{"formula": "La₃InC", "sg": "Pm3̄m, No. 221", "xc": "r²SCAN+rVV10", "volumetric mass density [g cm⁻³]": 6.31, "cohesive energy Ec [eV/atom]": 5.07, "density of states at the Fermi energy [per eV per atom]": 0.56}
{"formula": "BaAl₂O(BO₃)₂", "sg": "R32, No. 155", "xc": "AFQMC on cohesion (against r²SCAN)", "cohesive energy correction ΔE_coh from AFQMC [eV/atom]": -0.07}
{"formula": "MnTe", "sg": "P4/nmm", "xc": "r2SCAN", "maximum local magnetic moment [μB]": 4.22, "saturation magnetization [T]": 0.00, "energy of the lowest non-ferromagnetic order relative to the ferromagnetic state [meV per magnetic atom]": -324, "experiment": "MnTe (NiAs type, P63/mmc): ordered moment 5 μB (for Mn)"}
{"formula": "Cu2Be", "sg": "P-62m", "case": "no spin", "xc": "r2SCAN", "bulk elastic modulus [GPa]": 159}
{"formula": "ZnNi₂F₆", "sg": "P3̄1m, No. 162", "case": "element: F, temperature: 800, vacancies: 2", "xc": "PET-OMat, by classical dynamics", "Ea for F diffusion (2% F-site vacancies, uMLIP-MD) [eV]": 0.57}
{"formula": "lithium metaborate (LiBO₂)", "sg": "C2/c, No. 15", "xc": "r²SCAN+rVV10", "volume per atom [A^3/atom]": 8.5, "experiment": "LiBO2 (P21/c): volume 9.26 Å³/atom (diffraction)"}
{"formula": "Hf3O4S2", "sg": "P-3m1", "xc": "r²SCAN+rVV10", "volumetric mass density [g cm⁻³]": 8.38, "cohesive energy Ec [eV/atom]": 7.30}
{"formula": "V3Os5Si", "sg": "R-3", "xc": "r2SCAN", "volumetric mass density [g cm⁻³]": 15.57, "formation energy ΔEcp relative to the most competing phases [meV per atom]": 20, "cohesive energy Ec [eV/atom]": 6.91, "density of states at the Fermi energy [per eV per atom]": 0.56}
{"formula": "cesium silver antimony iodide (Cs₂AgSbI₆)", "sg": "P3̄m1, No. 164", "xc": "r²SCAN+rVV10", "volume per atom [A^3/atom]": 41.8}
{"formula": "LiScO2", "sg": "I41/amd", "xc": "r²SCAN+rVV10", "net spin moment [μB/atom]": 0.00}
{"formula": "K₃LiAg₂As₂", "sg": "C2/m, No. 12", "xc": "HSE06", "theoretical E_gap [eV]": 1.72}
{"formula": "CsFeUO₅", "sg": "P3̄m1, No. 164", "xc": "r²SCAN+U", "volume per atom [A^3/atom]": 18.2}
{"formula": "MnPuF₆", "sg": "Fm3̄m, No. 225", "xc": "r²SCAN+U", "net spin moment [μB/atom]": 1.12}
{"formula": "CoGeTe", "sg": "P2₁/c, No. 14", "xc": "r2SCAN", "volume per atom [A^3/atom]": 17.9}
{"formula": "K₂OsCOBr₅", "sg": "Pnma, No. 62", "xc": "r²SCAN+rVV10", "degree of spin polarisation of a current flowing in the best direction [%]": 0.0, "max. AM spin splitting [eV]": 0.00, "average AM spin splitting [eV]": 0.000, "stabilization energy of the best altermagnetic state over the best non-altermagnetic state [meV per magnetic atom]": -3.3}
{"formula": "CuCoP₂O₇", "sg": "P1, No. 1", "xc": "r²SCAN+U", "volume per atom [A^3/atom]": 11.0, "experiment": "volume 10.79 Å³/atom (293 K, diffraction)"}